Computed values

monoclinic ReMoO6 (rhenium molybdenum oxide) in P2_1/m, #11 was studied in r2SCAN meta-GGA, where its density of states within about 0.4 eV of the Fermi energy equals 0.175 states/eV per atom.

Within r2SCAN meta-GGA, orthorhombic Ag2Se (silver selenide) in Cmce, #64 (remark: doubtful: it relaxed to a cell whose proportions differ from the given one's by over 8%) is found to have a density of states within about 0.4 eV of the Fermi energy of 0.057 states/eV per atom, a polycrystalline shear modulus in the Voigt-Reuss-Hill approximation of 6.57 GPa, a Hill-averaged Young's modulus of 19.08 GPa, a relative energy vs. the Cmcm polymorph of 22.90 meV atom⁻¹, a Poisson's ratio ν_H in the Hill approximation of 0.451 and an aggregate compressional wave velocity V_P of 3.067 km s⁻¹.

Co9Al2Ge in P-3m1 was studied in vdW-DF2, where its density of states within about 0.4 eV of the Fermi energy equals 1.422 states/eV per atom, its near-E_F spin polarization equals -67.13 % and its maximum local spin moment equals 1.211 Bohr magnetons.

trigonal Au-Pd-Sn-Bi compound Au7Pd3Sn2Bi3 in P3m1, #156 (lattice fixed to that of Au7In3Sn2Bi3) was studied in rev-vdW-DF2, where its density of states within about 0.4 eV of the Fermi energy equals 0.415 states/eV per atom.

monoclinic ordered Ta0.125Nb0.875P in P2/m, #10 was studied in LAK, where its density of states within about 0.4 eV of the Fermi energy equals 0.663 states/eV per atom.

Within r2SCAN meta-GGA, HfTiTaN3 in P-3m1 (+0.75% biaxial strain in the (0001) plane) is found to have a density of states within about 0.4 eV of the Fermi energy of 0.371 states/eV per atom.

tetragonal Ru-Rh-Al compound Ru3RhAl4 in P4/mmm, #123 (ordered P4/mmm structure with 33% unlike-atom pairs) was studied in rVV10 (remark: doubtful), where its density of states within about 0.4 eV of the Fermi energy equals 0.632 states/eV per atom.

Within DFT (PBEsol), hexagonal ordered W0.125Mo0.875N in P-6m2, #187 (ε_[0001] = +0.5%, uniaxial) is found to have a density of states within about 0.4 eV of the Fermi energy of 0.397 states/eV per atom, an energy relative to the unstrained structure of 0.545 meV atom⁻¹ and a longitudinal stress in uniaxial tension (+) or compression (−) of 3.559 GPa.

ThFe4Al8 in I4/mmm was studied in AM05, where its density of states within about 0.4 eV of the Fermi energy equals 0.603 states/eV per atom, its near-E_F spin polarization equals -28.02 % and its maximum local spin moment equals 1.373 Bohr magnetons. When it is measured, the ordered moment is 1 μB (powder, for Fe, 1.5 K, neutron diffraction).

cubic MnFeIn4O8 (manganese iron indium oxide) in F-43m, #216 ((001) in-plane biaxial strain of -1%) was studied in DFT (PBEsol) (remark: not the ground state; doubtful), where its density of states within about 0.4 eV of the Fermi energy equals 0.233 states/eV per atom and its near-E_F spin polarization equals -90.28 %.

Within DFT (PBE), Ta5NbC6 in Pmmm (+3% biaxial strain in the (001) plane, other dimensions held) is found to have a density of states within about 0.4 eV of the Fermi energy of 0.346 states/eV per atom, an energy relative to the unstrained structure of 45.58 meV atom⁻¹ and an average in-plane stress (σ_xx + σ_yy)/2 (tensile > 0) of 20.23 GPa.

Within optB88-vdW, cubic La-Pt-Bi compound La3Pt3Bi4 in I-43d, #220 is found to have a density of states within about 0.4 eV of the Fermi energy of 0.797 states/eV per atom.

tetragonal PtMnSb (platinum manganese antimonide) in I-4m2, #119 was studied in DFT (PBE) (remark: not the ground state), where its density of states within about 0.4 eV of the Fermi energy equals 0.483 states/eV per atom and its maximum local spin moment equals 3.861 Bohr magnetons. Measurements on PtMnSb (half-Heusler, F-43m) find an ordered moment of 4.02 μB (for Mn, spin moment only, XMCD sum rules).

monoclinic Hf4Zr2C3N3 in Cm, #8 ((010) in-plane biaxial strain of -1.2%) was studied in RPBE, where its density of states within about 0.4 eV of the Fermi energy equals 0.227 states/eV per atom.

Within LDA (VWN), MnCoP in Pnma is found to have a density of states within about 0.4 eV of the Fermi energy of 0.631 states/eV per atom, a near-E_F spin polarization of -14.98 % and a maximum local spin moment of 2.468 Bohr magnetons.

Within DFT (PBE), C14 Laves phase TaFe2 is found to have a density of states within about 0.4 eV of the Fermi energy of 1.289 states/eV per atom, a near-E_F spin polarization of -10.22 % and a maximum local spin moment of 1.363 Bohr magnetons.

orthorhombic ZrTaW2Si8 (zirconium tantalum tungsten silicide) in C222, #21 was studied in WC, where its density of states within about 0.4 eV of the Fermi energy equals 0.340 states/eV per atom.

Within DFT (PBEsol), Ta2Zr4CN5 in P3m1 is found to have a density of states within about 0.4 eV of the Fermi energy of 0.440 states/eV per atom.

triclinic Mo6PbSe4S4 in P-1, #2 ((001) in-plane biaxial strain of +0.5%) was studied in DFT (PBE) (remark: doubtful: the average over energy may be far from the value at the Fermi level itself, and can even change the other way), where its density of states within about 0.4 eV of the Fermi energy equals 0.458 states/eV per atom.

Within DFT (PBE), trigonal Li-Cu-Sn compound LiCu3Sn2 in P-3m1, #164 is found to have a density of states within about 0.4 eV of the Fermi energy of 0.374 states/eV per atom.

monoclinic Hf2S2SeTe in Pm, #6 (ε_[010] = -1%, uniaxial) was studied in PBE+D3(BJ) (remark: doubtful: the average over energy may be far from the value at the Fermi level itself, and can even change the other way), where its density of states within about 0.4 eV of the Fermi energy equals 0.331 states/eV per atom.

δ-LiV2O5 was studied in DFT-LDA, where its density of states within about 0.4 eV of the Fermi energy equals 0.253 states/eV per atom.

tetragonal YSbGa4Al2N8 in I-4m2, #119 was studied in rSCAN, where its density of states within about 0.4 eV of the Fermi energy equals 0.106 states/eV per atom.

Within r2SCAN+rVV10, orthorhombic InB5As6 in Amm2, #38 is found to have a density of states within about 0.4 eV of the Fermi energy of 0.081 states/eV per atom.